Calculated properties

| Crystal | Space group | Case | Method | Theoretical VBM–CBM gap [eV] | experiment |
|---|---|---|---|---|---|
| ZrCo<sub>6</sub>SiGe<sub>5</sub> | P-6m2 | ε_[1-100] = +1.5%, uniaxial | GGA-PBEsol | 0.00 | - |
| Sn<sub>2</sub>BiKO<sub>6</sub> | Amm2 | at 8 GPa | GW (G0W0 from PBE) | 3.45 | - |
| ordered In<sub>0.75</sub>Al<sub>0.25</sub>As | P3m1 | - | HSE | 0.69 | - |
| ordered WS<sub>1.5</sub>Se<sub>0.5</sub> | - | sheet, +2% equibiaxial in-plane strain | GGA-PBE | 1.34 | - |
| yttrium niobate | P2<sub>1</sub> | (100)-plane biaxial strain: -2.4% | GW (G0W0 from PBE) | 3.71 | unstrained YNbO4 (C2/c): band gap = 4.4 eV (transmittance) |
| W<sub>2</sub>ZnMgO<sub>8</sub> | P2 | - | r2SCAN+rVV10 | 3.50 | - |
| fcc tin | - | +2.4% uniaxial deformation along [111], cell otherwise fixed | RPBE+SOC | 0.00 | unstrained Sn (α, Fd-3m): band gap = 0.0 eV (0 K) |
| indium(III) phosphide | - | +1% (001) biaxial strain, out-of-plane dimension fixed | GGA-PBEsol | 0.19 | unstrained InP (zincblende, F-43m): band gap = 1.42 eV |
| ordered Al<sub>0.75</sub>Ga<sub>0.25</sub>As | P-43m | -2.25% (111) biaxial strain, out-of-plane dimension fixed | GW (G0W0 from PBEsol) | 1.69 | unstrained Al0.75Ga0.25As (alloy, F-43m): band gap = 2.0 eV (300 K, indirect, Schottky barrier photoresponse) |
| monoclinic zirconium dioxide | - | ε_[010] = +1%, uniaxial | r²SCAN | 4.15 | unstrained ZrO2 (P21/c): band gap = 5.5 eV |
| ZnCl2 | P42/nmc | - | GW (G0W0 from PBE) | 6.12 | - |
| Ag<sub>6</sub>CS | P-6m2 | cell parameters taken from Na<sub>6</sub>CS | GGA-PBEsol | 0.00 | - |
| AlVO4 | I-4m2 | +0.5% biaxial strain in the (100) plane | PBE0 | 2.36 | - |
| ruthenium monosilicide | F-43m | - | r²SCAN | 0.32 | RuSi (P213): band gap = 0.26 eV (electrical transport) |
| Ti2N2O | Cmc21 | - | r2SCANh | 3.10 | - |
| Ru11Rh | Amm2 | - | GGA-PBEsol | 0.00 | - |
| ordered Si<sub>0.5</sub>Ge<sub>0.5</sub> | R-3m | (11-20)-plane biaxial strain: -1.5% | LDA | 0.27 | Si0.5Ge0.5 (alloy, amorphous): optical gap = 1.45 eV (film, hydrogenated a-Si,Ge:H, about 50 at.% Ge, glow discharge, Tauc plot) |
| paraelectric lithium tantalate | - | - | vdW-DF2 | 3.00 | LiTaO3 (R3c): band gap = 4.7 eV |
| LiSbSe2 | Fddd | - | HSEsol | 0.00 | - |
| LaYAl2O6 | P4/mmm | - | HSE06@PBE | 4.91 | - |
| spinel cadmium aluminate | Fd-3m | +1.6% uniaxial deformation along [001], cell otherwise fixed | GGA-PBEsol | 2.65 | - |
| tungsten diselenide | - | sheet | SCAN | 1.68 | - |
| Co<sub>5</sub>IrTa<sub>2</sub> | Amm2 | (010)-plane biaxial strain: -3.6% | GGA-PBEsol | 0.00 | - |
| K4PbP2 | R-3m | - | r2SCAN+SOC | 0.00 | - |